compound & space group & case & method & remark & computed VBM–CBM gap [eV] & expt. \\
\hline
TeSe3O & P1 & at 1 GPa & HSE & - & 1.6 & - \\
CdSc$_2$SnO$_6$ & R3 & -1% uniaxial deformation along [0001] & TASK & - & 4.2 & - \\
C$_{34}$H$_{44}$ & P-1 & - & evGW0@r2SCAN & - & 3.5 & - \\
Zr$_4$Rh$_4$SbAs$_3$ & P-43m & - & GGA-PBEsol & - & 1.2 & - \\
Zr$_6$GaN & R-3 & same cell size and shape as Ti$_6$GaN & HSE & - & 0.0 & - \\
Hf$_6$PtAl$_2$ & P-62m & - & DFT-LDA & - & 0.0 & - \\
ditungsten boride & I4/mcm & pressure: 9 GPa & HSE & - & 0.0 & W2B (I4/mcm) at ambient pressure: band gap = 0 eV (a metal, no gap) \\
chalcopyrite copper aluminum ditelluride & - & -1.5% uniaxial deformation along [001] & GGA-PBEsol & - & 1.1 & unstrained CuAlTe2 (I-42d): band gap = 2.06 eV \\
Cr$_3$Al & Pm-3n & - & HSE & - & 0.0 & - \\
Co7AuIn4 & P-6m2 & - & PBEsol+SOC & - & 0.0 & - \\
Li$_3$AsSSe$_3$ & Cm & - & HSE & doubtful: a label or description may not fit the structure that was computed & 2.6 & - \\
Ti2TaNbCo12 & P4/mmm & +1.6% uniaxial strain along [100], other dimensions held & r²SCAN & - & 0.0 & - \\